Q: What does DFT-PBE give for zinc-blende BP [F-43m, No. 216]?
A: The a is 4.546 angstrom, the crystallographic density Dx is 2.953 g cm⁻³, the mean distance to the closest neighbouring atom is 1.969 angstrom and the average distance d_avg from B to the 4 nearest atoms is 1.969 angstrom.
As measured, it has a = 4.538 Å (sphalerite, 298 K, low-temperature form) and a density of 2.9 g/cm³ (sphalerite, low-temperature form).

Task: estimate the DFT-r2SCAN result for Ag4SrSb2(10-10) [R-3m, No. 166] (thickness t = 4.1 Å).
Answer: WF 3.73 eV

Q: What does DFT-PBEsol give for a (111)-oriented film of Ga2Au (ca. 14 Å thick, outermost gallium exchanged for indium)?
A: The density of states N(E) averaged over approximately EF ± 0.2 eV is 0.401 states/eV per atom.

Task: estimate the optB86b-vdW result for Ga2SbBi [R3m, No. 160].
Answer: density of states N(E) averaged over approximately EF ± 0.4 eV 0.103 states/eV per atom

Q: What does DFT-PBE give for ordered LiI0.75Cl0.25 [Pm-3m, No. 221] (remark: doubtful: the cell and its end members may not have kept one structure)?
A: The LiCl–LiI mixing energy (Fm-3m endmembers as reference) is 49.80 meV atom⁻¹.

Task: estimate the DFT-r2SCAN result for Al2NiRu [P4/mmm, No. 123].
Answer: atomic volume 12.6 Å³ per atom

Task: estimate the DFT-PBEsol result for a neutral Si vacancy (site 6 of 7) in SnSi7 [P3m1] (32-atom cell, Sn-rich).
Answer: formation energy 0.94 eV

Task: estimate the DFT (LDA) result for L12 TiZn3 [Pm-3m].
Answer: density of states N(E) averaged over approximately EF ± 0.4 eV 0.711 states/eV per atom

Task: estimate the DFT-PBEsol result for Cu7NaO4 [C2/m, No. 12].
Answer: calculated largest energy gap near the Fermi level 0.873 eV and calculated energy gap between occupied and unoccupied states 0.873 eV

Task: estimate the DFT-PBEsol result for ZnMn(1 1 0) [Pm-3m, No. 221] (thickness t = 6.2 Å).
Answer: mean distance to the closest neighbouring atom 2.543 angstrom, geometric slab thickness excluding atomic radii 4.334 angstrom and shortest interatomic distance 2.539 angstrom

Task: estimate the DFT-PBEsol result for ordered Hf0.5Ti0.5MoO4 [P2/m, No. 10].
Answer: total magnetic moment per atom 0.33 μ_B/atom

Task: estimate the MACE-MPA-0 (machine-learned potential) result for a neutral oxygen-site vacancy (V_O) in AgLaO2 [P6_3/mmc, No. 194] (32 atoms per supercell, pure elements as reference).
Answer: formation energy 4.31 eV

Q: What does PBE+D3(BJ) give for Sn2MgO3 [Cmme, No. 67]?
A: The E_f is -1.62 eV/atom.

Task: estimate the vdW-DF2 result for a neutral interstitial hydrogen atom (H_i) in PtRuRe2Si2 [Pmn2_1, No. 31] (24 atoms per supercell, pure elements as reference) (remark: doubtful: it includes the strain energy of another functional's geometry).
Answer: formation energy 1.42 eV

Q: What does DFT-PBEsol give for ordered Ti0.5Zr0.5Si2 [Pm, No. 6]?
A: The atomic volume is 15.1 Å³ per atom.

Q: What does DFT-PBE give for NiCu3 [Pm-3m, No. 221]?
A: The density of states N(E) averaged over approximately EF ± 0.4 eV is 0.549 states/eV per atom.

Task: estimate the DFT (LDA) result for Ti2N2ClBr [Pmm2].
Answer: atomic volume 16.5 Å³ per atom

Q: What does DFT-PBEsol give for Al2W3Hf3C4 [P3m1, No. 156]?
A: The a is 3.123 angstrom and the unit-cell edge length c is 19.07 angstrom.

Task: estimate the DFT-r2SCAN result for B1 ScN(0 0 1) (thickness t = 6.8 Å).
Answer: calculated bandgap 0.55 eV
In the lab, bulk ScN (rock salt, Fm-3m) shows a band gap of 1.2 eV (ARPES).

Task: estimate the DFT-r2SCAN result for Sc5MnAl2C2 [I4/mmm].
Answer: E_f -0.61 eV/atom

Q: What does SevenNet-l3i5 (machine-learned potential) give for GaAlP2 [P-4m2]?
A: The atomic volume is 20.8 Å³ per atom.

Task: estimate the DFT-PBE result for the (110) surface of YPdGe [F-43m] (4.5 Å film).
Answer: mean distance to the closest neighbouring atom 2.606 angstrom, geometric slab thickness excluding atomic radii 2.406 angstrom and shortest interatomic distance 2.593 angstrom

Q: What does DFT-PBEsol give for Co6IrPd [Pmm2, No. 25]?
A: The atomic volume is 11.6 Å³ per atom.

Q: What does DFT-r2SCAN give for NbHfC2(10-10) [R-3m, No. 166] (thickness t = 3.7 Å)?
A: The WF is 3.15 eV.